ReTe3 [No. 204], (100) surface, slab: large | r2SCAN meta-GGA | *COOH adsorption energy ΔE from r2SCAN -0.98 eV | *HCOO adsorption energy ΔE from r2SCAN -1.49 eV | E_ads(COOH) − E_ads(HCOO) (r2SCAN) 0.51 eV
ordered Sc0.2Al0.8N [No. 160] | r2SCAN meta-GGA | calculated density 3.42 g/cm³ | ΔE vs. competing phases 103 meV atom⁻¹ | cohesive energy per atom 5.87 eV per atom
CaW4Ru45Os6 [No. 156] | r2SCAN meta-GGA | calculated density 13.85 g/cm³ | ΔE vs. competing phases 40 meV atom⁻¹ | cohesive energy per atom 6.52 eV per atom | DOS at E_F 0.73 per eV per atom
MAB phase Mn2AlB2 [Cmmm] | r2SCAN meta-GGA | volume per atom 9.6 A^3/atom [measured: volume 9.35 Å³/atom (diffraction)]
Er3Zn6Si2 [No. 166] | r2SCAN meta-GGA | calculated density 7.93 g/cm³ | ΔE vs. competing phases 48 meV atom⁻¹ | DOS at E_F 0.35 per eV per atom
Y2Bi4O8Te [No. 65], (010) surface | r2SCAN+rVV10 | work function 4.95 eV
CdZnIn4Se4S4 [No. 216] | r2SCAN+rVV10 | hydrogenic donor binding energy 8.5 meV | effective Bohr radius of a hydrogenic donor 62.7 Å | static relative permittivity ε_r screening a point charge 13.4
ordered Cd0.5Zn0.5O [No. 33] | HSE06 hybrid DFT | computed minimum direct band gap 1.62 eV | computed band-gap energy (incl. SOC) 1.61 eV | calculated density 6.25 g/cm³ | ΔE vs. competing phases 13 meV atom⁻¹
NaMg3Pt2Ga2 [P3m1], (0001) surface | r2SCAN meta-GGA | surface energy per unit area 0.36 J m-2
TiOsO3 [No. 148], nitrogen substitutional on oxygen (N_O) | r2SCAN+rVV10, against HSE06's band edges | defect donor level below the conduction band edge 0.71 eV | defect acceptor level above the valence band edge 0.94 eV | ionization energy of the deepest defect level, measured from the nearer band edge 0.71 eV | acceptor-related photoluminescence band maximum ħω_max 0.70 eV | classical barrier for nonradiative carrier capture 0.49 eV
PdIn2I8 [No. 12], (11-1) surface | r2SCAN+rVV10 | surface energy per unit area 0.11 J m-2
Hf3Pt3GaSn2 [No. 44], (051) surface | r2SCAN meta-GGA | surface energy per unit area 1.77 J m-2
TaWC2 [P63/mmc] | r2SCAN meta-GGA | modulus of rigidity (G) 170 GPa | modulus of elasticity in tension 440 GPa
Ga2BAs3 [Cc], interstitial H | the study of a defect (r2SCAN, against HSE06's band edges) | ΔH_f of the defect at E_F = E_VBM + E_g/2 in its most favorable growth limit 1.86 eV
EuTiO3 [No. 140] | r2SCAN meta-GGA | volume per atom 11.8 A^3/atom [measured: EuTiO3 (Pm-3m): volume 11.91 Å³/atom (diffraction)]
NaBiF6 [No. 148] | HSE06 hybrid DFT | computed band gap 5.59 eV
Rb2MgO2 [No. 72], (110) surface | r2SCAN+rVV10 | surface energy per unit area 0.50 J m-2
Cs3Nb8O12 [No. 107] | GGA-PBEsol | calculated density 6.40 g/cm³ | ΔE vs. competing phases 125 meV atom⁻¹ | DOS at E_F 0.37 per eV per atom
Li17Zn15N16 [No. 35], (041) surface | r2SCAN meta-GGA | surface energy per unit area 1.12 J m-2
TlTiTaO6 [P21/c] | r2SCAN+U | volume per atom 12.0 A^3/atom
δ-Pd2Al3 [P-3m1] | r2SCAN meta-GGA | calculated density 6.14 g/cm³ | ΔE vs. competing phases -43 meV atom⁻¹ | cohesive energy per atom 4.60 eV per atom | DOS at E_F 0.22 per eV per atom [measured: density 6.132 g/cm³ (X-ray)]
SrSn2Bi [No. 123], (101) surface | r2SCAN+rVV10 | work function 3.75 eV
Ni12Zn9Sn2Ge [No. 25], (001) surface | r2SCAN meta-GGA | r²SCAN adsorption energy of H -0.62 eV | r²SCAN adsorption energy of O 0.39 eV | difference in adsorption energies (H minus O) at the r²SCAN level -1.01 eV
Be4PaN4 [No. 125] | HSE06 hybrid DFT | computed minimum direct band gap 1.75 eV